DFT results

Bi₂SrZn₂ (No. 139) / PET-OMat-S (machine-learned potential) / volume per atom 28.2 A^3/atom
C₂CrMoTaV (No. 6), superlattice with a 1 + 1 repeat / r²SCAN+rVV10 / volume per atom 11.6 A^3/atom
CuNiSn₄ (No. 123) / DFT (PBEsol) / volume per atom 20.7 A^3/atom
CNbTi (No. 164), superlattice with a 4 + 4 repeat / PBEsol+D3(BJ)-ATM / volume per atom 13.0 A^3/atom
Lu2MnNi2 (Immm) / DFT (r2SCAN) / volume per atom 17.7 A^3/atom
Ba4GeP (P4/mmm) / HSEsol / volume per atom 38.9 A^3/atom
PNBrCl (Cm), 2 + 2 superlattice / rev-vdW-DF2 / volume per atom 25.2 A^3/atom
AlCoNiRu (No. 123), superlattice with a 2 + 2 repeat / DFT (PBEsol) / volume per atom 11.8 A^3/atom
ordered Mg₀.₂₅Hg₀.₂₅Cd₀.₅Se (No. 82), superlattice with a 1 + 1 repeat / hybrid DFT (HSE06) / volume per atom 28.4 A^3/atom
NbRu₂Zn (No. 123) / DFT (r2SCAN) / volume per atom 14.6 A^3/atom
ordered YSi₁.₅Ge₁.₅ (No. 12), superlattice with a 2 + 2 repeat / DFT (PBEsol) / volume per atom 19.2 A^3/atom
CeO₄Sn (No. 123), superlattice with a 1 + 1 repeat / r²SCANh / volume per atom 12.1 A^3/atom
LuY (No. 187), superlattice with a 1 + 1 repeat / DFT (r2SCAN) / volume per atom 31.4 A^3/atom
SrMgPF (P4/nmm) / hybrid DFT (HSE06) / volume per atom 19.9 A^3/atom
ordered TiMg₀.₅Zn₀.₅Ga (No. 164), superlattice with a 2 + 2 repeat / HSEsol / volume per atom 15.6 A^3/atom
ordered Mg₀.₅Cd₀.₅Y₃Al₂ (No. 123), superlattice with a 1 + 1 repeat / HISS / volume per atom 24.4 A^3/atom
ordered Mg₂.₅Cd₂.₅Y (No. 47), superlattice with a 1 + 1 repeat / DFT (PBEsol) / volume per atom 22.4 A^3/atom
Cr₂Rh (No. 227) / hybrid DFT (HSE06) / volume per atom 11.9 A^3/atom
ordered LaNiSn₀.₅Si₀.₅N (No. 99), superlattice with a 1 + 1 repeat / r²SCAN+rVV10 / volume per atom 16.5 A^3/atom
Se₂Sn (No. 122) / MACE-MPA-0+D3(BJ) (machine-learned potential) (remark: doubtful: it relaxed to a cell whose proportions differ from the given one's by over 8%) / volume per atom 29.4 A^3/atom; vs observed: Se2Sn (P-3m1): volume = 25.64 Å³/atom (diffraction)
BaCa2Zn2CdIn (R3m), 1 + 1 superlattice / DFT (PBEsol) / volume per atom 28.7 A^3/atom
Ti2CoSb (P21/m) / hybrid DFT (HSE06) / volume per atom 16.8 A^3/atom
AlCo₂YZr (No. 44) / DFT (PBEsol) / volume per atom 16.5 A^3/atom
HfNTiZn (No. 10), superlattice with a 1 + 1 repeat / DFT (r2SCAN) / volume per atom 14.3 A^3/atom
KNaIn2As2 (Cm), 1 + 1 superlattice / DFT (PBEsol) / volume per atom 28.7 A^3/atom
Co₂FeNi₂ (No. 83), superlattice with a 1 + 1 repeat / DFT (PBEsol) / volume per atom 10.5 A^3/atom
Ca2CuZn4Ge3 (P-4m2) / DFT (PBEsol) / volume per atom 18.0 A^3/atom
GaNiPdSiSr (No. 129), superlattice with a 1 + 1 repeat / DFT (PBEsol) / volume per atom 17.6 A^3/atom
ZrNbMo2Ge2 (Pmn21) / HISS / volume per atom 16.4 A^3/atom
AuInPd₃ (No. 15) / hybrid DFT (HSE06) / volume per atom 16.3 A^3/atom
ordered Zn₀.₅Cd₀.₅Se (No. 160), superlattice with a 1 + 1 repeat / mBEEF / volume per atom 26.3 A^3/atom
CsRbCaMgSb2 (Pm), 2 + 2 superlattice / hybrid DFT (HSE06) / volume per atom 38.9 A^3/atom